DFT results

[PBEsol] Al8As7Bi in #25: a-axis lattice constant = 4.078 Å, lattice constant b = 8.163 Å, unit-cell parameter c = 11.50 Å
[PBEsol] (100)-oriented PtPdSi2 surface in #31, 7.1 Å film (remark: doubtful: it includes the strain energy of another functional's geometry): specific surface energy = 1.62 J m-2
[PBE] (110)-oriented PbGeSSe surface in #31, 7.6 Å film: CBM depth below vacuum = 3.50 eV
[MACE-MPA-0 (machine-learned potential)] niobium hemicarbide (Nb2C) in #164, (10-10) facet, 5.4 Å film: specific surface energy = 2.76 J m-2
[SCAN] silver gallium ditelluride (AgGaTe2) in #122: calculated max. energy gap near E_F = 0.472 eV, calculated energy gap between occupied and unoccupied states = 0.472 eV [measured: band gap = 1.32 eV]
[PBE] zirconium titanate (ZrTiO4) in #31, (100) facet, 5.8 Å film: ionisation energy = 7.65 eV
[LDA] indium(II) telluride (InTe), Zn-on-In substitution in a sheet, 1 in 18 (remark: doubtful): workfunction = 5.20 eV
[PBE] rock-salt magnesium monosulfide in #225, neutral S vacancy, 32-atom cell: mean radial displacement of the defect's first coordination shell (positive outward) = -0.070 Å, largest host-atom relaxation distance = 0.070 Å
[SevenNet-l3i5 (machine-learned potential)] (111)-oriented antifluorite dimagnesium stannide surface, 11.7 Å film: specific surface energy = 0.36 J m-2
[LAK] SiGeO4 in Cmmm, (010) surface, 15.5 Å film: CBM depth below vacuum = 5.31 eV
[PBE] VWN2 in #187: Debye characteristic temperature from elastic data = 689.2 K
[MS2] (11-20)-oriented GaAlO3 surface in #148, 9.8 Å film (remark: doubtful: it includes the strain energy of another functional's geometry): specific surface energy = 1.87 J m-2
[PBEsol] geikielite (MgTiO3) in R-3, (0001) surface, 4.6 Å film: specific surface energy = 1.16 J m-2
[PBEsol] AlIn5WO12 in P1: heat of formation = -1.94 eV per atom
[HSE06@PBE] In2GaAlO6 in R-3, (11-20) surface, 7.9 Å film: CBM depth below vacuum = 4.84 eV
[HSE06] BiSb3S3Te3, sheet: calculated max. energy gap near E_F = 1.134 eV, calculated energy gap between occupied and unoccupied states = 1.134 eV
[SevenNet-0 (machine-learned potential)] Ge3Si3N8 in #5, neutral Ge vacancy (site 2 of 2), 28-atom cell, from the pure elements: formation energy = 8.31 eV
[r2SCAN] Sc4InGa3N8 in #10: volume = 11.0 Å³ per atom
[PBE] indium monoantimonide (InSb), (110) facet, 6.9 Å film: ionisation energy = 4.49 eV [measured: ionisation energy = 4.84 eV (single crystal, (110) face, 1x1 surface)]
[GFN1-xTB (tight binding)] Ge3Si7C2 in #8: DOS near E_F (about ±0.4 eV) = 0.117 states/eV per atom, Voigt–Reuss–Hill shear modulus = 51.08 GPa, aggregate Young's modulus Y (VRH) = 131.1 GPa, Poisson's ratio (Hill) = 0.283, estimated Vickers hardness (empirical correlation) = 7.713 GPa, polycrystalline P-wave velocity = 7.149 km s⁻¹
[BLYP] chalcopyrite BeSnP2 (remark: doubtful: it includes the strain energy of another functional's geometry): heat of formation = -0.26 eV per atom
[PBEsol] In3GaAl2N6 in #156: calculated max. energy gap near E_F = 0.345 eV, calculated energy gap between occupied and unoccupied states = 0.345 eV
[PBEsol] (010)-oriented TaNb3Ru4 surface in #65, 5.9 Å film: specific surface energy = 3.27 J m-2
[RPBE] Ni2GeSi in #31 (remark: doubtful: it includes the strain energy of another functional's geometry): heat of formation = -0.34 eV per atom